PET-OMAD-S+D3(BJ) (machine-learned potential) gives TiGe2O6 (C2) a cell volume per atom of 14.3 A^3/atom. GGA-PBEsol gives In3Ga3SbAs5 (Cm) a cell volume per atom of 26.4 A^3/atom. SevenNet-0 (machine-learned potential) predicts that ordered Hf0.5Ti0.5N (P-6m2, #187) has a cell volume per atom of 10.7 A^3/atom. EAM (force field) predicts that the W-Mo compound WMo6 (R-3, #148) has a cell volume per atom of 15.7 A^3/atom. GGA-PBEsol predicts that ordered Ga0.8Al0.2P (R3m, #160) has a cell volume per atom of 20.2 A^3/atom. PET-OMat-S (machine-learned potential) gives platinum palladium silicide (PtPdSi) (P-62m, #189) a cell volume per atom of 14.8 A^3/atom. SevenNet-0 (machine-learned potential) gives Ag2CS3 (Cmc21) a cell volume per atom of 20.7 A^3/atom. GGA-PBEsol gives the Nb-Mo compound NbMo2 (Fmmm, #69) a cell volume per atom of 16.0 A^3/atom. MACE-MPA-0+D3(BJ) (machine-learned potential) gives β-platinous iodide a cell volume per atom of 30.8 A^3/atom. GGA-PBEsol predicts that B20 nickel monosilicide has a cell volume per atom of 11.2 A^3/atom. In the lab, NiSi (Pnma) shows a volume of 12.15 Å³/atom (diffraction). PET-OMat-S+D3(BJ) (machine-learned potential) predicts that wurtzite zinc monosulfide (P63mc, #186) has a cell volume per atom of 19.5 A^3/atom. In experiments on it, the volume is 19.81 Å³/atom (diffraction). GGA-PBEsol gives B1 magnesium telluride a cell volume per atom of 25.7 A^3/atom. Experimentally, MgTe (P63mc) has a volume of 32.42 Å³/atom (diffraction). GGA-PBE gives sodium bismuth disulfide (Fdd2, #43) a cell volume per atom of 24.5 A^3/atom. GGA-PBE gives ZrHfSiGeO8 (I-4m2, #119) a cell volume per atom of 11.6 A^3/atom. GGA-PBE predicts that strontium tin selenide (SrSnSe2) (R-3m, #166) has a cell volume per atom of 30.0 A^3/atom. GGA-PBEsol gives zinc indium telluride (C2, #5) a cell volume per atom of 32.8 A^3/atom. GGA-PBEsol gives Mg4AsBr5 (P-62m) a cell volume per atom of 28.7 A^3/atom. CHGNet 0.3.0 (machine-learned potential) gives β-copper monochloride a cell volume per atom of 19.7 A^3/atom. Measurements on CuCl (P63mc) find a volume of 21.25 Å³/atom (diffraction). MACE-MPA-0 (machine-learned potential) gives the Ta-W-Co compound TaWCo6 (P4/mmm, #123) a cell volume per atom of 11.9 A^3/atom. GGA-PBEsol gives ordered Sc0.5Al0.5N (R-3m, #166) a cell volume per atom of 9.7 A^3/atom. PET-OMat-S+D3(BJ) (machine-learned potential) gives Pt3Ti3Ge2Si (I-4m2, #119) a cell volume per atom of 17.1 A^3/atom. r²SCAN gives sodium chromium selenide (NaCrSe2) (R-3m, #166) a cell volume per atom of 20.6 A^3/atom. When it is measured, the volume is 20.34 Å³/atom (4 K, diffraction). GGA-PBE gives rock-salt neodymium(III) nitride a cell volume per atom of 16.6 A^3/atom. Experimentally, it has a volume of 16.58 Å³/atom (diffraction). GGA-PBEsol gives γ-phosphorus(V) nitride a cell volume per atom of 9.3 A^3/atom. Experimentally, P3N5 (Imm2) has a volume of 9.25 Å³/atom (diffraction).